[PET-OMAD-S (machine-learned potential)] molybdenum titanium vanadium carbide Mo₃TiV₂C₆ (P3m1) (remark: without LO-TO splitting): highest zone-center phonon = 708 cm-1
[GGA-PBEsol] GeSi₃ (Cmcm): calculated smallest direct gap = 0.441 eV
[GGA-PBEsol] BrClF₂Pb₂ (P4mm): bulk modulus = 49 GPa
[HSE06 hybrid DFT] GeC (R-3m), +1.5% biaxial strain in the (10-10) plane: calculated smallest direct gap = 2.553 eV
[PBEsol0] GaAsSiSe (P3m1): calculated band gap = 2.02 eV
[GGA-PBEsol] yttrium nickel telluride Y₂Ni₂Te (P6̄m2) (remark: doubtful: two programs disagree under PBEsol): Drude plasma energy (along c) = 2.327 eV
[PET-OMAD-S (machine-learned potential)] As₂NaO₇Y (C2), -2% [100] uniaxial strain: volume = 14.5 Å³/atom
[GFN1-xTB (tight binding)] tin silicide SnSi₇ (Cm): lowest optical phonon at the zone centre (negative if imaginary) = 56.62 cm⁻¹
[r2SCAN meta-GGA] MgZn3O4 (P3m1): calculated band gap = 1.67 eV [lab value: Mg0.25Zn0.75O (alloy, wurtzite, P63mc): band gap 3.8 eV (film, 300 K, optical absorption)]
[GGA-PBEsol] scandium indium aluminum nitride Sc₂InAlN₄ (P4mm) (remark: doubtful: the gap is so narrow that the bands may be crossed or inverted): calculated smallest direct gap = 0.360 eV
[HSE06 hybrid DFT] Hg₅Se₂Te₃ (I4̄m2), in the Cd₅Se₂Te₃ lattice: calculated band gap = 0.00 eV
[r2SCAN meta-GGA] Ba₂InO₆P (Fm3̄m) (remark: doubtful): hole mass (harmonic mean over directions) = 1.314 m_e
[r2SCAN meta-GGA] Ta2IrAl3 (P63/mmc): formation energy = -0.65 eV/atom
[r2SCAN meta-GGA] Ba₂O₆SeZn (Fm3̄m), +2.4% equibiaxial strain in (001), other strain components zero: energy relative to the unstrained cell = 11.04 meV/atom, mean in-plane stress, positive in tension = 5.176 GPa
[LC-ωPBE] zinc molybdenum oxide ZnMoO₄ (P2/c), +3% [001] uniaxial strain: volume = 10.9 Å³/atom [lab value: unstrained ZnMoO4 (P-1): volume 14.27 Å³/atom (diffraction)]
[GGA-PBEsol] CMgN₂ (R3̄m), +2% [0001] uniaxial strain: volume = 10.9 Å³/atom
[LAK] gallium nitride GaN, -2.4% [11̄00] uniaxial strain: calculated smallest direct gap = 2.652 eV [lab value: unstrained GaN (2H, P63mc): band gap 3.4 eV]
[GW (G0W0 from PBE)] 2H delafossite AlCuO₂: calculated band gap = 3.19 eV
[r²SCAN+SOC] Sc2ZrPdCu2Al3 (Amm2) (remark: doubtful: it relaxed to a cell whose proportions differ from the given one's by over 8%): density of states within about 0.2 eV of the Fermi level = 0.705 states/eV per atom
[r2SCAN meta-GGA] NaIn3P2Se2 (P-4m2): volume = 28.1 Å³/atom
[r2SCAN meta-GGA] TaAu₂Cu intermetallic (P4/mmm) (remark: without LO-TO splitting): highest zone-center phonon = 187 cm-1
[GGA-PBEsol] Li₃Lu₃Zn₂Ag intermetallic (P6̄2m): transverse speed of sound in a polycrystal = 1.544 km/s, elastic Debye temperature = 191.4 K
[rev-vdW-DF2] Pt₃S₆Se₂Sn (P3m1): calculated smallest direct gap = 0.780 eV
[GGA-PBEsol] indium aluminum arsenide In₃AlAs₄ (Pmm2): lowest optical phonon at the zone centre (negative if imaginary) = 47.45 cm⁻¹, mean lattice thermal conductivity at 300 K = 13.36 W/(m K), mean lattice thermal conductivity at 300 K with a single isotope of each element = 13.37 W/(m K)
[HSE06 hybrid DFT] CsNaSe (P42/mmc): lowest optical phonon at the zone centre (negative if imaginary) = -74.58 cm⁻¹
[HSE06+D3(BJ)] Na2Ga2S3Se (P3m1), at 3 GPa: calculated band gap = 0.00 eV
[GGA-PBEsol] cadmium mercury beryllium telluride CdHg₂Be₂Te₅ (R3m) (remark: without LO-TO splitting): highest zone-center phonon = 476 cm-1
[PET-OMAD-S (machine-learned potential)] theta-Al₂O₃: bulk modulus = 186 GPa [lab value: Al2O3 (corundum, R-3c): bulk modulus 251 GPa]
[GGA-PBEsol] ZrMo3CN (Imm2): longitudinal speed of sound in a polycrystal = 7.021 km/s, transverse speed of sound in a polycrystal = 3.953 km/s, elastic Debye temperature = 561.2 K
[r2SCAN meta-GGA] Be₂S₄Se₃Zn₅ (R3m) (remark: without LO-TO splitting): highest zone-center phonon = 601 cm-1
[r2SCAN meta-GGA] Zn2HgS3 (I212121): volume = 19.4 Å³/atom
[PET-OMAD-S (machine-learned potential)] TiNbNi2Zn2 (P-3m1), at 20 GPa: volume = 11.9 Å³/atom